First-principles data

At the DFT-PBEsol level, ZrVCu$_2$Ga$_4$ (P4mm) shows a V/N of 14.9 A^3/atom.

According to PET-OMat-S (machine-learned potential), Na$_3$ReH$_6$ (Fm$\bar{3}$m) has a V/N of 12.1 A^3/atom.

According to DFT-PBEsol, Nb$_8$CuNi$_3$Ag$_{12}$ (R$\bar{3}$m) has a V/N of 16.2 A^3/atom.

At the DFT-r2SCAN level, Ca$_4$ZnCu$_5$Sn$_2$ (Amm2) shows a V/N of 19.4 A^3/atom.

According to r²SCAN+D3(BJ), Nb2Re2S7Te (Pm) has a V/N of 19.2 A^3/atom.

At the vdW-DF-C09 level, Cd$_2$Zn$_4$SeTe$_5$ (P3m1) shows a V/N of 29.7 A^3/atom.

At the r²SCAN+rVV10 level, Pd$_6$SbTe$_2$ (I4mm) (biaxial ε$_∥$ = +0.5%, (001) plane) shows a V/N of 18.9 A^3/atom.

According to r²SCAN+D3(BJ), C$_8$H$_9$N$_3$O$_2$S$_2$ (P$\bar{1}$) has a V/N of 10.0 A^3/atom. As measured, it has a volume of 10.53 Å³/atom (293 K, diffraction).

At the DFT-r2SCAN level, MnIrZn$_4$ (C2/m) shows a V/N of 13.7 A^3/atom.

According to DFT-PBEsol, Ir$_3$GaC (Pm$\bar{3}$m) has a V/N of 13.3 A^3/atom.

At the DFT-r2SCAN level, BaCu$_2$P$_2$ (P4/nmm) shows a V/N of 18.3 A^3/atom.

According to MS0, NaLiHgTe$_2$ (I$\bar{4}$m2) has a V/N of 28.6 A^3/atom.

At the SevenNet-0+D3(BJ) (machine-learned potential) level, orthorhombic LaTaO$_4$ (-3% uniaxial strain parallel to [100]) shows a V/N of 13.6 A^3/atom. In the lab, unstrained LaTaO4 (Cmc21) shows a volume of 13.72 Å³/atom (diffraction).

According to vdW-DF3-opt2, Sn2ZrS4Te2 (P-3m1) has a V/N of 25.5 A^3/atom.

At the DFT-r2SCAN level, Li2MnSnSe4 (I-4) (+1.5% biaxial strain in the (110) plane) shows a V/N of 26.0 A^3/atom.

At the GFN1-xTB (tight binding) level, Rh7Si (Fm-3m) shows a V/N of 14.1 A^3/atom.

According to SevenNet-l3i5 (machine-learned potential), Ti$_5$VFe$_6$ (Immm) has a V/N of 12.8 A^3/atom.

According to DFT-HSE06, CsRb$_2$MnO$_4$ (I$\bar{4}$) has a V/N of 23.6 A^3/atom.

According to PET-OMat-S (machine-learned potential), Mn$_3$Si (Pm$\bar{3}$n) has a V/N of 11.0 A^3/atom. Measurements on Mn3Si (Fm-3m) find a volume of 11.71 Å³/atom (diffraction).

At the DFT-HSE06 level, CsYCdCl$_6$ (P312) shows a V/N of 35.8 A^3/atom.

According to DFT-PBEsol, CuAlF6 (P-3) (remark: doubtful) has a V/N of 11.1 A^3/atom.

According to N12, ZrGa2-type TiAl$_2$ (biaxial ε$_∥$ = +2.25%, (100) plane) has a V/N of 15.9 A^3/atom. In the lab, unstrained TiAl2 (Cmmm) shows a volume of 16.09 Å³/atom (diffraction).

At the DFT-PBEsol level, L12 Pt$_3$Ag (+0.75% uniaxial strain parallel to [111]) shows a V/N of 15.3 A^3/atom. In experiments on unstrained Pt3Ag (Pm-3m), the volume is 14.83 Å³/atom (diffraction).

According to vdW-DF-C09, tetragonal AgGaS$_2$ has a V/N of 21.5 A^3/atom. When it is measured, the volume is 21.15 Å³/atom (diffraction).